moganite (SiO2) (space group C2/c), -0.8% biaxial strain in the (010) plane | r2SCAN meta-GGA | mean atomic volume: 12 Å³ per atom; vs experimental value: unstrained SiO2 (C2/c): volume = 12.67 Å³/atom (298 K, diffraction)